Benchmark for LaPb3 (Pm-3m)

Band gap: calculated: optB88-vdW 0.00 eV; LDA (VWN) 0.00 eV; PBEsol 0.00 eV; r2SCAN+D3(BJ) 0.00 eV; WC+SOC 0.00 eV; PBE 0.00 eV; AM05 0.00 eV; WC 0.00 eV; LDA+SOC 0.00 eV; SCAN 0.00 eV; r²SCAN 0.00 eV; LDA 0.00 eV; PBE+SOC 0.00 eV; PBE+D3(BJ) 0.00 eV | lab: 0 eV (Cu3Au type, a metal, no gap)
Formation energy: calculated: SCAN -0.647 eV/atom; LDA -0.528 eV/atom; optB88-vdW -0.416 eV/atom; PBEsol -0.493 eV/atom; r²SCAN -0.573 eV/atom; MACE-MPA-0 (machine-learned potential) -0.453 eV/atom; PBE -0.464 eV/atom; PET-OMat-S (machine-learned potential) -0.443 eV/atom; WC -0.476 eV/atom; PET-OMAD-S (machine-learned potential) -0.372 eV/atom | lab: -229 kJ/mol, or -0.594 eV per atom (formation enthalpy, give or take 0.022, at 300 K, by direct isoperibol calorimetry); -49.18 kcal/mol, or -0.5332 eV/atom (formation enthalpy, AuCu3 type, 298 K, DTA); -229.3 kJ/mol, or -0.5941 eV/atom (formation enthalpy, 300 K, direct isoperibol calorimetry)
Thermal expansion at 300 K: calculated: PBEsol 17.48 10⁻⁶/K; PET-OMAD-S (machine-learned potential) 25.41 10⁻⁶/K | lab: 17.7 10⁻⁶/K (298 K, thermal expansion measured between 77 and 900 K)
Volume: calculated: LDA 28.1 Å³/atom; PET-OMat-S (machine-learned potential) 30.92 Å³/atom; r²SCAN 30.19 Å³/atom; PET-OMAD-S (machine-learned potential) 29.5 Å³/atom; MACE-MPA-0 (machine-learned potential) 30.46 Å³/atom; r2SCAN+D3(BJ) 29.54 Å³/atom; WC 29.56 Å³/atom; PBE 30.81 Å³/atom; PBEsol 29.05 Å³/atom; PBE+D3(BJ) 29.71 Å³/atom; PBE+SOC 30.86 Å³/atom; SCAN 29.74 Å³/atom; optB88-vdW 31.94 Å³/atom; rev-vdW-DF2 31.39 Å³/atom | lab: 29.52 Å³/atom (diffraction); 30.16 Å³/atom (diffraction)
Lattice constant a: calculated: PBEsol 4.88 Å | lab: 4.905 Å; 4.89 Å (L1_2)